Simulation summary

| Compound | Space group | Case | Functional | Bulk modulus B_0 [GPa] | experiment |
|---|---|---|---|---|---|
| Cd2SeS | P3m1 | 1 + 1 superlattice | Stillinger-Weber (force field) | 57 | - |
| ordered Hf0.5Zr0.5B2 | P6/mmm | 1 + 1 superlattice | PET-OMat-S (machine-learned potential) | 233 | - |
| ordered RbCuS0.5Se0.5 | Amm2 | - | PET-MAD-S 1.6 (machine-learned potential) | 18 | - |
| Pd4CoNi | P4/nmm | - | PET-OMat-S (machine-learned potential) | 162 | - |
| Hf4AgHgN2 | P-3m1 | 2 + 2 superlattice | PBEsol | 161 | - |
| Rh2PtAl4 | R-3m | - | PET-OMat-S (machine-learned potential) | 159 | - |
| Zr2Co | I4/mmm | - | MACE-MPA-0 (machine-learned potential) | 124 | Zr2Co (tetragonal CuAl2-type, I4/mcm): bulk modulus 100 GPa (303 K, high-pressure synchrotron XRD) |
| nickel digermanide | Fm-3m | - | SevenNet-0 (machine-learned potential) | 100 | - |
| PdGa | Pm-3m | - | PET-OMat-S (machine-learned potential) | 129 | - |
| B4 zinc oxide | - | - | LDA | 158 | bulk modulus 141.4 GPa |
| Fe2CoGa4 | I4/mmm | - | PET-OMat-S (machine-learned potential) | 145 | - |
| Fe4Pt6CoNi | P4/mmm | 1 + 1 superlattice | EAM (force field) | 216 | - |
| MgZnO2 | P3m1 | 3 + 3 superlattice | PET-OMat-S+D3(BJ) (machine-learned potential) | 125 | - |
| LiCoIrSi | F-43m | 1 + 1 superlattice | r2SCAN | 219 | - |
| AgAu | Pmma | 1 + 1 superlattice | LDA | 154 | - |
| ZrTaSiGe3 | Pmm2 | 1 + 1 superlattice | PET-MAD-S 1.6 (machine-learned potential) | 125 | - |